Calculated properties

Zr₃Co₃Ge₂Si (P6̄) / SevenNet-0 (machine-learned potential) / shear modulus (Hill average): 49.83 GPa / Young's modulus (Hill average): 135.0 GPa / elastic constant C11: 205.3 GPa / elastic constant C12: 117.2 GPa / elastic constant C13: 136.6 GPa / elastic constant C33: 201.6 GPa
Zn₄SSeTe₂ (P3m1) / Stillinger-Weber (force field) / shear modulus (Hill average): 34.07 GPa / Young's modulus (Hill average): 90.25 GPa / elastic constant C11: 152.9 GPa / elastic constant C12: 75.21 GPa / elastic constant C13: 53.02 GPa / elastic constant C33: 116.9 GPa
Ge₃C (Cm) / GFN1-xTB (tight binding) / shear modulus (Hill average): 40.03 GPa / Young's modulus (Hill average): 105.0 GPa
Fe₇Ru (Im3̄m) / MACE-MPA-0 (machine-learned potential) / shear modulus (Hill average): 85.47 GPa / Young's modulus (Hill average): 224.1 GPa / elastic constant C11: 265.1 GPa / elastic constant C12: 164.2 GPa / elastic constant C44: 121.7 GPa / Poisson's ratio (Hill average): 0.311
Ta₂NbC₃ (Immm) / MACE-MPA-0 (machine-learned potential) / shear modulus (Hill average): 206.1 GPa / Young's modulus (Hill average): 521.0 GPa / Poisson's ratio (Hill average): 0.264 / longitudinal speed of sound in a polycrystal: 7.307 km/s / transverse speed of sound in a polycrystal: 4.136 km/s / elastic Debye temperature: 610.6 K
Sr₂RuSnO₆ (C2/m) / SevenNet-l3i5 (machine-learned potential) / shear modulus (Hill average): 47.40 GPa / Young's modulus (Hill average): 129.1 GPa
Nb₃Mo₃RhAl (Pmm2) / PET-OMat-S (machine-learned potential) / shear modulus (Hill average): 90.35 GPa / Young's modulus (Hill average): 235.6 GPa / Poisson's ratio (Hill average): 0.303 / longitudinal speed of sound in a polycrystal: 6.026 km/s / transverse speed of sound in a polycrystal: 3.201 km/s / elastic Debye temperature: 419.2 K
Zn₅Hg₂SeTe₆ (Imm2) / Stillinger-Weber (force field) / shear modulus (Hill average): 19.77 GPa / Young's modulus (Hill average): 52.76 GPa / Poisson's ratio (Hill average): 0.334 / longitudinal speed of sound in a polycrystal: 3.506 km/s / transverse speed of sound in a polycrystal: 1.751 km/s / elastic Debye temperature: 190.5 K
Nb4Se3 (R-3m) / GFN1-xTB (tight binding) / shear modulus (Hill average): 20.43 GPa / Young's modulus (Hill average): 53.66 GPa / elastic constant C11: 68.04 GPa / elastic constant C12: 22.80 GPa / elastic constant C13: 42.48 GPa / elastic constant C33: 102.9 GPa
InSb-I / MS2 / shear modulus (Hill average): 18.42 GPa / Young's modulus (Hill average): 48.31 GPa / elastic constant C11: 59.95 GPa / elastic constant C12: 34.01 GPa / elastic constant C44: 23.31 GPa / Poisson's ratio (Hill average): 0.311; vs lab value: shear modulus 23 GPa (isotropic average), Young's modulus 61.9 GPa (zincblende, isotropic polycrystal average), C11 67.2 GPa (ZnS type, single crystal, adiabatic), C12 36.7 GPa (zincblende, 298 K), C44 31.11 GPa (zinc-blende), Poisson's ratio 0.298 (isotropic average of measured elastic constants)
GaAl₂As₃ (I4̄m2) / PET-MAD-S 1.6 (machine-learned potential) / shear modulus (Hill average): 39.84 GPa / Young's modulus (Hill average): 99.69 GPa
Ta₅P₆ (P6₃/mcm) / PET-OMat-S (machine-learned potential) / shear modulus (Hill average): 61.39 GPa / Young's modulus (Hill average): 153.6 GPa / elastic constant C11: 177.8 GPa / elastic constant C12: 68.14 GPa / elastic constant C13: 74.67 GPa / elastic constant C33: 138.3 GPa
TiNb₂CN₂ (P3̄m1) / PET-OMat-S (machine-learned potential) / shear modulus (Hill average): 136.7 GPa / Young's modulus (Hill average): 350.3 GPa / elastic constant C11: 447.0 GPa / elastic constant C12: 163.8 GPa / elastic constant C13: 194.6 GPa / elastic constant C33: 407.2 GPa
Ge2Si3C3Sn2 (R3m) / MACE-MPA-0 (machine-learned potential) / shear modulus (Hill average): 19.30 GPa / Young's modulus (Hill average): 53.32 GPa / elastic constant C11: 131.1 GPa / elastic constant C12: 51.49 GPa / elastic constant C13: 52.91 GPa / elastic constant C33: 101.5 GPa
Hg₃S₂Se (P3m1), under an applied pressure of 3 GPa / PBEsol / shear modulus (Hill average): 12.10 GPa / Young's modulus (Hill average): 34.34 GPa / elastic constant C11: 92.77 GPa / elastic constant C12: 62.64 GPa / elastic constant C13: 57.70 GPa / elastic constant C33: 99.09 GPa
Al₆P₅As (Pmm2) / GFN1-xTB (tight binding) / shear modulus (Hill average): 36.15 GPa / Young's modulus (Hill average): 92.48 GPa
ScAlO₃ (R3) / SevenNet-l3i5 (machine-learned potential) / shear modulus (Hill average): 89.22 GPa / Young's modulus (Hill average): 225.8 GPa / elastic constant C11: 349.9 GPa / elastic constant C12: 131.1 GPa / elastic constant C13: 65.13 GPa / elastic constant C33: 255.5 GPa; vs lab value: ScAlO3 (perovskite, Pnma): shear modulus 140 GPa (isotropic aggregate)
AgCuSe (Cmcm) / MACE-MPA-0+D3(BJ) (machine-learned potential) / shear modulus (Hill average): 16.40 GPa / Young's modulus (Hill average): 43.72 GPa / Poisson's ratio (Hill average): 0.333 / longitudinal speed of sound in a polycrystal: 3.018 km/s / transverse speed of sound in a polycrystal: 1.511 km/s / elastic Debye temperature: 188.2 K
Hg₅S₄Te (I4̄m2) / PET-OMat-S (machine-learned potential) / shear modulus (Hill average): 12.50 GPa / Young's modulus (Hill average): 34.33 GPa / elastic constant C11: 70.85 GPa / elastic constant C12: 24.44 GPa / elastic constant C13: 40.03 GPa / elastic constant C33: 54.92 GPa
HfSTe (P6₃mc) / PBE+D3(BJ) / shear modulus (Hill average): 15.26 GPa / Young's modulus (Hill average): 39.98 GPa / elastic constant C11: 84.84 GPa / elastic constant C12: 42.54 GPa / elastic constant C13: 14.02 GPa / elastic constant C33: 40.06 GPa
In₄AlN₂Sb₃ (R3m) / PET-MAD-S 1.6 (machine-learned potential) / shear modulus (Hill average): 21.11 GPa / Young's modulus (Hill average): 56.59 GPa / elastic constant C11: 80.61 GPa / elastic constant C12: 43.44 GPa / elastic constant C13: 42.69 GPa / elastic constant C33: 121.2 GPa
CrTiN₂ (P4/mmm), using the CrZrN₂ cell parameters / PET-OMat-S (machine-learned potential) / shear modulus (Hill average): 72.69 GPa / Young's modulus (Hill average): 183.8 GPa / elastic constant C11: 233.2 GPa / elastic constant C12: 33.06 GPa / elastic constant C13: 106.7 GPa / elastic constant C33: 225.6 GPa
GeSn₂N₄ (R3m) / PBEsol / shear modulus (Hill average): 109.5 GPa / Young's modulus (Hill average): 274.9 GPa / elastic constant C11: 355.3 GPa / elastic constant C12: 112.3 GPa / elastic constant C13: 91.74 GPa
MgCd₂ZnS₄ (Pm) / PET-OMat-S (machine-learned potential) / shear modulus (Hill average): 20.47 GPa / Young's modulus (Hill average): 54.73 GPa / Poisson's ratio (Hill average): 0.337 / longitudinal speed of sound in a polycrystal: 4.647 km/s / transverse speed of sound in a polycrystal: 2.306 km/s / elastic Debye temperature: 267.6 K